First-principles data

LiLuNiSn (F-43m) | LDA | hole mass (harmonic mean over directions) 0.294 m_e | shear modulus (Hill average) 72.77 GPa | Young's modulus (Hill average) 177.5 GPa | elastic constant C11 183.9 GPa | elastic constant C12 66.13 GPa
SrSnCl6 (Fm-3m) | SevenNet-0 (machine-learned potential) | lowest optical phonon at the zone centre (negative if imaginary) -35.37 cm⁻¹
coesite (SiO2) (C2/c), +1% biaxial strain in the (010) plane, other dimensions held | GGA-PBEsol | lowest optical phonon at the zone centre (negative if imaginary) 71.67 cm⁻¹ | mean electronic relative permittivity 2.664 | long-wavelength refractive index (mean over directions) 1.632 [experimental value: unstrained SiO2 (amorphous): electronic permittivity 2.25; unstrained SiO2 (moganite, C2/c): refractive index 1.52 (at 589 nm, mean index)]
Al2O4Sr (Pnma), external pressure of 5 GPa | r²SCAN | volume 9.9 Å³ per atom [experimental value: Al2O4Sr (P21) at ambient pressure: volume 13.71 Å³/atom (diffraction)]
Ca4Ta2O9 (P63/m) | GGA-PBEsol | elastic Debye temperature 425.7 K
Hg3ZnSeTe3 (Pmm2), +2.4% biaxial strain in the (001) plane | GGA-PBEsol | volume 31.7 Å³ per atom
CaCdNi2 (R-3m) | MACE-MPA-0 (machine-learned potential) | bulk modulus 51 GPa
Cs2Ag2Si3C (Pmm2) | HSE | calculated band gap 1.58 eV